optB86b-vdW predicts that α-indium(I) chloride (P2_13, No. 198) has an atomic volume of 28.7 Å3/atom. Measurements on it find a volume of 29.56 Å³/atom (diffraction).
PBE0 gives hexagonal Mn5Si3 an atomic volume of 13.4 Å3/atom. When it is measured, the volume is 12.44 Å³/atom (diffraction).
MS2 gives antifluorite sodium selenide (Fm-3m, No. 225) an atomic volume of 25.7 Å3/atom. Measurements on it find a volume of 26.31 Å³/atom (diffraction).
B3LYP predicts that zinc selenite (ZnSeO3) (Pbca, No. 61) has an atomic volume of 14.8 Å3/atom. In experiments on it, the volume is 13.40 Å³/atom (diffraction).
r2SCAN+rVV10 gives KAg2SbS3 (P-1) an atomic volume of 24.2 Å3/atom. As measured, it has a volume of 24.70 Å³/atom (293 K, diffraction).
B3LYP predicts that α-As2Te3 (C2/m) (remark: it relaxed far from the starting structure) has an atomic volume of 62.8 Å3/atom. In the lab, it shows a volume of 28.47 Å³/atom (diffraction).
LAK gives Nd10OSe14 (I4_1/acd, No. 142) an atomic volume of 26.9 Å3/atom. Measurements on it find a volume of 25.10 Å³/atom (293 K, diffraction).
optB88-vdW gives CsCl-type cesium iodide (Pm-3m, No. 221) an atomic volume of 47.0 Å3/atom. As measured, it has a volume of 47.62 Å³/atom (diffraction).
B3LYP predicts that CrF3 (R-3c) has an atomic volume of 12.9 Å3/atom.
HSE06+D3 predicts that Na2CdGe2Se6 (Cc, No. 9) has an atomic volume of 26.0 Å3/atom. When it is measured, the volume is 27.11 Å³/atom (296 K, diffraction).
DFT-PBEsol gives Na2ZnGe2Se6 (I4/mcm) an atomic volume of 25.4 Å3/atom. When it is measured, the volume is 25.62 Å³/atom (293 K, diffraction).
optB88-vdW predicts that marcasite-type iron diselenide (Pnnm, No. 58) has an atomic volume of 16.9 Å3/atom. Experiment gives it a volume of 16.52 Å³/atom (198 K, diffraction).
optB88-vdW predicts that beta-GaS (P63/mmc) has an atomic volume of 22.3 Å3/atom. Experiment gives it a volume of 21.57 Å³/atom (diffraction).
AM05 predicts that GdRh (Pm-3m, No. 221) has an atomic volume of 19.8 Å3/atom. Experiment gives GdRh (Pm-3m) a volume of 20.27 Å³/atom (diffraction).
DFT-HSE06 gives Ba2NiWO6 (Fm-3m) an atomic volume of 13.1 Å3/atom. In experiments on Ba2NiWO6 (Fm-3m), the volume is 13.11 Å³/atom (diffraction).
optB86b-vdW predicts that Na6Si3OS8 (P2_1/c, No. 14) has an atomic volume of 21.7 Å3/atom.
r2SCANh gives melilite-type strontium magnesium disilicate an atomic volume of 13.7 Å3/atom. As measured, it has a volume of 13.81 Å³/atom (293 K, diffraction).
vdW-DF2 predicts that RuO2 (P42/mnm) has an atomic volume of 11.3 Å3/atom. When RuO2 (P42/mnm) is measured, the volume is 10.46 Å³/atom (diffraction).
AM05 gives orthorhombic lithium borohydride an atomic volume of 8.9 Å3/atom.
r2SCAN0 predicts that chalcopyrite silver aluminum selenide has an atomic volume of 24.5 Å3/atom. Experiment gives it a volume of 23.83 Å³/atom (diffraction).
r2SCANh gives mercuric sulfate (HgSO4) (Pmn2_1, No. 31) an atomic volume of 12.7 Å3/atom. As measured, it has a volume of 12.65 Å³/atom (diffraction).
DFT-r2SCAN predicts that pyrite-type manganese diselenide has an atomic volume of 21.9 Å3/atom. Measurements on MnSe2 (Pa-3) find a volume of 22.02 Å³/atom (diffraction).
LAK predicts that sodium bromate (NaBrO3) (P2_13, No. 198) has an atomic volume of 14.6 Å3/atom. When it is measured, the volume is 15.09 Å³/atom (diffraction).
revTPSS predicts that defect chalcopyrite cadmium indium telluride has an atomic volume of 35.6 Å3/atom. As measured, it has a volume of 34.10 Å³/atom (diffraction).